Calculated properties

Q: What does HSE06 give for ordered AlSb0.6As0.4 (#8)?
A: The calculated Eg (direct) is 2.034 eV.

Q: What does r²SCAN+rVV10 give for In4TeSe2S (Cm) (-4.5% biaxial strain in the (100) plane)?
A: The calculated energy band gap is 1.29 eV.

Task: estimate the PBEsol result for AuGaTe2 (#122) (remark: without LO-TO splitting).
Answer: ω_max(Γ) 198 cm⁻¹

Q: What does PBEsol give for Hf2ZrVN4 (#187)?
A: The ΔHf is -1.58 eV per atom.

Task: estimate the r²SCAN+D3(BJ)-ATM result for SrCaMgAsP (Cmc21).
Answer: effective mass of electrons 0.36 m_0

Q: What does SevenNet-l3i5 (machine-learned potential) give for MgYAl4 (#71)?
A: The ΔHf is -0.26 eV per atom.

Task: estimate the SevenNet-0 (machine-learned potential) result for InSb (Cmcm) (+2.4% biaxial strain in the (010) plane) (remark: doubtful).
Answer: strain energy Es 6.667 meV per atom and half-trace of the in-plane stress tensor (compression negative) 1.424 GPa

Q: What does r²SCAN give for Sc3CuZn3Si2 (#189)?
A: The electronic density of states near the Fermi level (within about 0.2 eV) is 0.254 states/eV per atom.

Task: estimate the r²SCAN result for pyroxene-type BiGaO3 (-1.2% strain applied along the [001] axis).
Answer: lattice parameter a 5.439 Å, cell length b 5.165 Å, unit-cell parameter c 9.849 Å, density ρ 7.842 g cm⁻³, average nearest-neighbour interatomic distance 1.917 Å and shortest Ga–X distance (X in the first shell) 1.847 Å
Experiment gives BiGaO3 (Pcca) a = 5.416, b = 5.133, c = 9.937 Å (time-of-flight neutron powder diffraction, on the paper's own axes).

Q: What does PET-OMAD-S (machine-learned potential) give for ordered Zr0.25Ti0.25Hf0.5O2 (#71)?
A: The Hill-averaged shear modulus GH is 82.70 GPa, the E_Hill is 219.7 GPa, the Poisson's ratio (Hill) is 0.328, the polycrystalline longitudinal elastic wave velocity vl is 6.682 km s⁻¹, the polycrystalline shear wave velocity is 3.379 km s⁻¹ and the Debye temperature derived from elastic moduli is 493.7 K.

Task: estimate the r²SCAN result for BaCuGe3 (#107) (keeping the BaAuGe3 lattice).
Answer: average nearest-neighbour interatomic distance 2.775 Å and average nearest-neighbor distance at the 5-coordinate Cu site 2.592 Å

Q: What does PBEsol give for Ba2MgO3 (#164)?
A: The softest optical mode frequency at q = 0 (negative if unstable) is 39.38 cm⁻¹, the ⟨ε∞⟩ is 4.431, the n∞ (orientational average) is 2.105 and the birefringence Δn (ne − no) is -0.003.

Task: estimate the r²SCAN+D3(BJ) result for Ba2SCl2 (#164).
Answer: softest optical mode frequency at q = 0 (negative if unstable) 65.15 cm⁻¹

Task: estimate the PBEsol result for MgAlInSe4 (#74).
Answer: bulk modulus K 61 GPa

Task: estimate the r²SCAN+D3(BJ)-ATM result for beta-TaNO (#14) ((001) in-plane biaxial strain of +2%, no out-of-plane cell relaxation).
Answer: calculated energy band gap 2.32 eV
When unstrained TaNO (P21/c) is measured, the band gap is 2.4 eV (powder, diffuse reflectance).

Q: What does r²SCAN give for Heusler Fe2GaV ((001) in-plane biaxial strain of -2.25%)?
A: The softest optical mode frequency at q = 0 (negative if unstable) is 224.8 cm⁻¹.

Q: What does MACE-MPA-0 (machine-learned potential) give for ZrCr2Mn (#216) (keeping the TiCr2Mn lattice)?
A: The softest optical mode frequency at q = 0 (negative if unstable) is 204.9 cm⁻¹.

Q: What does PBEsol give for MgBe2F6 (#162)?
A: The ΔHf is -3.20 eV per atom.

Task: estimate the PBEsol result for NaLi2BiCl6 (#146).
Answer: effective mass of electrons 1.00 m_0

Task: estimate the r²SCAN result for zinc molybdenum oxide (#88) (under 12 GPa pressure).
Answer: relative volume variation -10.68 %

Task: estimate the PET-MAD-S 1.6 (machine-learned potential) result for LuScIn4S8 (C2/m) (remark: without LO-TO splitting).
Answer: ω_max(Γ) 299 cm⁻¹

Task: estimate the HSE06+D3(BJ) result for ordered MoSSe0.5Te0.5 (#8) ((100) in-plane biaxial strain of -2%) (remark: without LO-TO splitting).
Answer: ω_max(Γ) 469 cm⁻¹

Task: estimate the vdW-DF-C09 result for ZnPbBiSb (#9).
Answer: cell volume per atom 34.0 A^3/atom

Task: estimate the LDA result for Ru2InSn (#123).
Answer: softest optical mode frequency at q = 0 (negative if unstable) 92.14 cm⁻¹

Task: estimate the PBEsol result for SrAg3Ga (I4mm).
Answer: single-crystal elastic constant C33 74.46 GPa, single-crystal elastic constant C44 13.07 GPa, intraband plasma frequency ωp (isotropic average) 4.987 eV, in-plane Drude plasma frequency 5.320 eV, intraband plasma frequency ωp (E ∥ c) 4.243 eV and ρ × λ (directional average) 14.61 10⁻¹⁶ Ω m²

Task: estimate the r²SCAN result for TaWAu8 (#65).
Answer: softest optical mode frequency at q = 0 (negative if unstable) 40.97 cm⁻¹

Task: estimate the r²SCAN+rVV10 result for NbPt2S2Se4 (P3m1).
Answer: cell volume per atom 21.1 A^3/atom

Task: estimate the PBEsol result for MoNi2 (#63).
Answer: electronic density of states near the Fermi level (within about 0.2 eV) 0.558 states/eV per atom, Hill-averaged shear modulus GH 97.06 GPa, E_Hill 259.2 GPa, intraband plasma frequency ωp (isotropic average) 3.679 eV, ρ × λ (directional average) 13.01 10⁻¹⁶ Ω m² and Poisson's ratio (Hill) 0.335

Task: estimate the MACE-MPA-0 (machine-learned potential) result for Mg3ScAg4 (P4/mmm).
Answer: cell volume per atom 19.1 A^3/atom

Task: estimate the r²SCAN result for AlWN3 (P21/m).
Answer: softest optical mode frequency at q = 0 (negative if unstable) 76.90 cm⁻¹, ⟨ε∞⟩ 6.283 and n∞ (orientational average) 2.506

Q: What does PET-OMat-S (machine-learned potential) give for ordered CdGeAs0.5P1.5 (#5) (+1% strain applied along the [100] axis)?
A: The cell volume per atom is 24.0 A^3/atom.

Q: What does PBEsol+D3(BJ) give for KNa2TlBrCl3 (#6) (remark: doubtful: it includes the strain energy of another functional's geometry)?
A: The mixing energy relative to KNa2TlCl4 and KNa2TlBr4 in the P2/m structure is 2.835 meV per atom.